DFT results

| Compound | Symmetry | Method | Remark | Computed direct gap Eg,dir [eV] | measured |
|---|---|---|---|---|---|
| monoclinic hafnium germanate | P2₁/m | PBE | doubtful | 3.463 | - |
| monoclinic gallium aluminum nitride GaAl₂N₃ | Cm | PBE | - | 3.285 | GaAl2N3 (alloy, P63mc): band gap = 4.87 eV (film, optical transmittance and reflectance) |